Simulation summary

tetragonal GeO2, uniaxial [100] strain of -0.8% / PBEsol / lowest zone-center optical phonon frequency (negative if imaginary) 142.4 cm⁻¹
rhombohedral SnSb2O6 (R3) / PBEsol / E_form -1.28 eV atom⁻¹
trigonal TiPt3SSe7 (P3m1), +2.4% (11-20) biaxial strain / PBE+D3(BJ) / cell volume per atom 20.9 Å^3/atom
HgCd4S4Se (I-4m2), on the lattice of PbCd4S4Se / PBE / calculated band gap 0.58 eV
hexagonal CoSb6Te2 (P-62m), constrained to the CoAs6Te2 lattice / LDA (remark: doubtful) / DOS at the Fermi level 0.731 states/eV per atom
rhombohedral MgFeO2 (R-3m) / SCAN / density of states N(E) averaged over approximately EF ± 0.2 eV 0.433 states/eV per atom / mean carrier speed at the Fermi energy 2.000 10⁵ m/s / near-EF spin polarization -100 % / largest local magnetic moment (spin contribution) 3.640 μ_B
LiBiMnO4 (Imma) / r2SCAN / largest local magnetic moment (spin contribution) 3.710 μ_B
monoclinic InGa3O6 (Pc), constrained to the Al3InO6 lattice / PBEsol / calculated Eg (direct) 2.862 eV [expt.: In0.5Ga1.5O3 (alloy, monoclinic beta-Ga2O3 type (dominant), C2/m): band gap 4.55 eV (film)]
cubic SrSe (Fm-3m), shear strain of +2.4% between the [001] and [110] directions / LDA / directionally averaged hole effective mass (harmonic mean) 0.379 m_e / strain-induced change in total energy 1.136 meV per atom / shear component of the stress tensor 0.529 GPa
monoclinic As2S3 (C2/m) / PBE+D3(BJ) / ρ_calc 3.989 g/cm3 / avg. NN distance rNN 2.382 Å / a-axis lattice constant 12.86 Å / unit cell dimension b 3.576 Å / c-axis length 8.959 Å / interaxial angle β in the conventional cell 95.90 deg [expt.: As2S3 (orpiment, P21/c): density 3.49 g/cm³ (from X-ray cell)]
NaInRe2O8 (I-4) / SevenNet-l3i5 (machine-learned potential) / E_form -1.62 eV atom⁻¹
Pb2HfRuO6 (I4mm) / r2SCAN / total magnetic moment per atom 0.20 Bohr magnetons per atom